Computed values

crystal, space group, case, experiment, method, remark, result
HfTaV2C4, Cmmm, -, -, r2SCAN meta-GGA, -, density of states N(E) averaged over approximately E_F ± 0.2 eV 0.486 states/eV per atom
aluminum diboride (AlB2), P6/mmm, -1.2% strain applied along the [11-20] axis, -, HSE06 hybrid DFT, -, density of states N(E) averaged over approximately E_F ± 0.2 eV 0.107 states/eV per atom; strain energy 1.869 meV/atom; uniaxial stress (tension positive) -6.440 GPa
Ca3InPd4, Im-3m, -, -, r2SCAN meta-GGA, -, density of states N(E) averaged over approximately E_F ± 0.4 eV 0.366 states/eV per atom; ω_max(Γ) of the simulation cell 236.4 cm⁻¹; formation energy referenced to the Pm-3m phases of CaPd and InPd -34.72 meV/atom
TaMoIr2, I-4m2, lattice fixed to that of TaFeIr2, -, r2SCAN meta-GGA, -, average distance from each atom to its closest neighbor 2.687 Å; mean distance d_avg of the 12 nearest atoms from the Mo site 2.745 Å
HfCuPtPd, Pmmm, -, -, SevenNet-l3i5 (machine-learned potential), without LO-TO splitting, highest optical phonon frequency at Γ 196 cm⁻¹
MgLa3Y2, P4/mmm, -, -, SevenNet-0 (machine-learned potential), -, E_f -0.01 eV atom⁻¹
CsGaSbH, P3m1, -, -, PBEsol+SOC, -, calculated band gap E_g 0.34 eV
Mn2OsSi, Pmmm, +1.2% (100) biaxial strain, -, r2SCAN meta-GGA, doubtful; without LO-TO splitting, highest optical phonon frequency at Γ 328 cm⁻¹
Sn3SSe5, R3, -, "Sn3SSe5 (alloy, P-3m1): optical gap 1.41 eV (300 K, piezoreflectance)", GW (G0W0 from HSE06), -, calculated band gap E_g 1.67 eV
ordered W0.8Mo0.2, P-1, -, -, HSEsol+SOC, -, calculated band gap E_g 0.00 eV
Ti2GaN, R-3m, -, -, DFT (PBEsol), -, density of states N(E) averaged over approximately E_F ± 0.2 eV 0.423 states/eV per atom; Fermi velocity averaged over the Fermi surface 3.255 10⁵ m/s; Hill-averaged shear modulus G_H 102.9 GPa; Young's modulus (Voigt–Reuss–Hill average) 256.2 GPa; elastic modulus C11 323.1 GPa; elastic modulus C12 80.83 GPa
VRh2Pt, Ama2, -, -, r2SCAN meta-GGA, -, lattice parameter along the a axis 4.316 Å; unit-cell parameter b 9.430 Å; c 5.424 Å; density 13.60 g/cm^3; average distance from each atom to its closest neighbor 2.658 Å